Calculated properties

1. SbOCl (space group P4/nmm): mTASK computed band gap 2.91 eV
2. BaAgCuSb2 (barium silver copper antimonide) (space group P4/nmm): HSE12 computed band gap 0.00 eV
3. TlTiSe2 (thallium titanium selenide) (space group C2/c): HSE06 computed band gap 1.42 eV
4. PdNiCuSn (space group Pmmm), +3.6% shear strain between [001] and [010]: LDA computed band gap 0.00 eV
5. C9H10N2 (space group P21): HSE06+D3 computed band gap 5.05 eV
6. Pb2Sn2STe3 (space group P4/mmm): PBEsol computed band gap 0.00 eV
7. Pd7Ge (space group Fm-3m), +2.4% biaxial strain in the (001) plane: optPBE-vdW computed band gap 0.00 eV
8. Ba-Sr-Mg-Hg compound BaSrMg5Hg5 (space group Pmmm): PBEsol computed band gap 0.00 eV
9. Pb3Nb2TiO9 (lead niobium titanium oxide) (space group P-3m1): HISS computed band gap 0.00 eV
10. KInF3 (potassium indium fluoride) (space group R3): evGW0@r²SCAN computed band gap 6.53 eV
11. CoIrPt4Al8 (space group C2/m): HSE06 computed band gap 0.00 eV
12. ZrNi3Si2 (zirconium nickel silicide) (space group C2/m): HSE06 computed band gap 0.00 eV
13. MgAg2TeSe4 (space group Imma), 46% unlike-species pairs, Imma ordering: WC computed band gap 0.00 eV
14. Zr2IrRu3 (space group R-3m): HSEsol computed band gap 0.00 eV
15. C2H6Cl5TaTe (space group Cmc21), external pressure of 4 GPa: RS-DDH computed band gap 3.14 eV
16. C5H5ClIN (space group P21/m): r²SCANh computed band gap 3.01 eV
17. Ru2N (ruthenium nitride) (space group I41/amd): HSE06 computed band gap 0.00 eV
18. Ba-Al compound BaAl4 (space group I4/mmm), (001) in-plane biaxial strain of +1.5%: SCAN computed band gap 0.00 eV
19. GeH3BCl5NSi (space group P21/m): HSE06+D3(BJ) computed band gap 6.23 eV
20. MAX-phase V2GaC, (10-10) in-plane biaxial strain of +1.2%: r2SCAN computed band gap 0.00 eV
21. ordered Sr0.5Ca0.5O (space group P-3m1): M06-2X computed band gap 7.14 eV
22. ordered SrMg0.25Zn0.75 (space group P4/mmm): AM05 computed band gap 0.00 eV
23. CuRhI6 (copper rhodium iodide) (space group C2/m): PBEsol+DMFT computed band gap 0.00 eV
24. BePbN2 (beryllium lead nitride) (space group I-42d), in the BeGeN2 lattice: HSE03 computed band gap 1.43 eV
25. C2N4O4Te3 (space group C2/c), external pressure of 1.5 GPa: r²SCAN+D3(BJ) computed band gap 0.54 eV
26. BaAl2ZrO6 (barium aluminum zirconium oxide) (space group R-3): DD-r²SCANH computed band gap 6.91 eV
27. ZrI2 (space group P-3m1): MN12-SX computed band gap 0.00 eV; vs lab value: ZrI2 (α (β-MoTe2 type), P21/m): band gap = 0.1 eV (approximate, electrical)
28. C14H4S12 (space group P-1), +3% uniaxial strain along [010]: HSE06+D3 (remark: doubtful: the cells may differ in a second way, such as a distortion that only some of them made, so their differences needn't come from the stated change) computed band gap 2.09 eV
29. Rb-K-Cd-Bi compound Rb2K2CdBi2 (space group R-3m): B3LYP computed band gap 1.24 eV
30. Sb2SSe2 (space group C2/m), external pressure of 0.5 GPa: HSE06+D3(BJ) computed band gap 1.03 eV; vs lab value: Sb2SSe2 (alloy, Pnma): band gap = 1.25 eV (nanostructure, optical absorption)
31. NiGaSe2 (nickel gallium selenide) (space group Pmm2): r2SCAN computed band gap 0.00 eV
32. Cu2CdSiSSe3 (space group Cm): PBE0 computed band gap 2.33 eV